First-principles data

crystal  symmetry  case  experimental value  theory  remark  result
C40 TaSi2  P6422  -  formation enthalpy = -28.466 kcal/mol, or -0.41147 eV/atom (298 K)  PET-MAD-S 1.6 (machine-learned potential)  -  formation energy -0.46 eV/atom
hexagonal BiNa$_3$  P6$_3$/mmc, No. 194  -  -  SevenNet-l3i5 (machine-learned potential)  -  volume 31.8 Å³/atom
WTa  Cmmm, No. 65  (100) surface, film 8.0 angstroms in thickness  -  PBEsol  -  work function 4.10 eV
ilmenite-type MgSiO$_3$  -  Si$_{Mg}^{0}$, periodic cell with 40 atoms  -  LDA  -  mean outward shift of the defect site's first shell of neighbours 0.088 Å; largest shift of a host atom 0.193 Å
AlGaN$_2$  R3m, No. 160  (11$\bar{2}$0) surface, film 7.8 angstroms in thickness  -  PBE+D4  -  ionization energy 5.60 eV
SnPbSTe  R3m, No. 160  -  -  revTPSS  doubtful: the gap is so narrow that the bands may be inverted  mean electron effective mass 0.12 m_e
tetragonal Fe$_2$As  -  -  -  r2SCAN  -  net magnetic moment 1.74 μB/atom
L12 PdAu3  Pm-3m  -  PdAu3 (alloy, Fm-3m): formation enthalpy = -32 kJ/mol (298 K, direct reaction calorimetry)  vdW-DF2  -  formation energy -0.07 eV/atom
PbI$_2$  -  2D form  -  HSEsol  -  calculated band gap 3.19 eV
Ru$_2$LaSi$_2$  I4/mmm, No. 139  (101) surface, film 11.7 angstroms in thickness  -  PBE  -  work function 4.55 eV
In17RuP12As6  Cm  -  -  PBEsol  -  calculated gap between filled and empty levels 0.000 eV
MoWS$_2$Se$_2$  Pm, No. 6  N$_{S}$ (site 3 of 4), N doping level: 12.5%  -  PBE+D3(BJ)  doubtful  net spin moment of the cell 0.103 μB; largest spin moment on one atom 0.017 μB
Yb  Fm$\bar{3}$m, No. 225  H$_{i}^{0}$, periodic cell with 27 atoms  -  PBEsol  doubtful; 4f moments left out  net spin moment of the cell 0.013 μB; largest spin moment on one atom 0.000 μB
TaYO$_4$  P2$_1$, No. 4  (100) surface, film 5.1 angstroms in thickness  -  PBE  doubtful: it includes the strain energy of another functional's geometry  surface energy 0.99 J/m2
ZrBr$_2$Cl$_2$  P2, No. 3  -  -  PBE+D3(BJ)  -  energy of mixing from ZrCl4 and ZrBr4 in the P2/c structure 2.383 meV/atom
Fe$_3$Re  P6$_3$/mmc, No. 194  (0001) surface, film 8.1 angstroms in thickness  -  PBE  -  work function 5.19 eV
In2GaAlN4  P21  neutral Al interstitial, 32-atom cell, from the pure elements  -  r2SCAN  -  formation energy 4.80 eV
Zn$_2$MgO$_3$  Imm2, No. 44  (010) surface, film 9.8 angstroms in thickness  Zn2MgO3 (alloy, P63mc): band gap = 3.99 eV (film, optical transmission)  HSE06  -  calculated band gap 3.34 eV
SnHf$_2$S$_3$Se$_3$  -  P$_{Se}$ (site 3 of 3) in a sheet, on 1 of 9 sublattice sites  -  PBE  -  lattice constant a 3.678 Å; lattice constant b 19.50 Å; height between the outermost atoms 3.401 Å; mean distance from the doped site to its 3 nearest neighbours 2.542 Å; change in area per atom -1.206 %
V$_2$Ta  I4$_1$/amd, No. 141  with -1.5% equibiaxial strain applied parallel to (001)  -  PBEsol  doubtful: the average over energy may be far from the value at the Fermi level itself, and can even change the other way  density of states within about 0.4 eV of the Fermi level 0.992 states/eV per atom
Al$_4$TaTi  Amm2, No. 38  Vac$_{Al}^{0}$ (site 2 of 4), periodic cell with 36 atoms  -  PBEsol  -  mean outward shift of the defect site's first shell of neighbours -0.036 Å; largest shift of a host atom 0.110 Å
CoCd$_3$Se$_3$S  Amm2, No. 38  -  -  optB88-vdW  doubtful: it includes the strain energy of another functional's geometry  energy of mixing from Cd3CoS4 and Cd3CoSe4 in the Amm2 structure 12.17 meV/atom
NiCo$_2$Si$_6$  I4/mmm, No. 139  -  -  PBEsol  -  lattice constant a 3.763 Å; lattice constant c 15.99 Å; density 5.063 g/cm³; mean distance to the nearest neighbour 2.292 Å; shortest distance between two atoms 2.280 Å
Bi2Sb2SeSTe4  Cm  sheet, 3 layers  -  optB88-vdW  doubtful  electron affinity 5.93 eV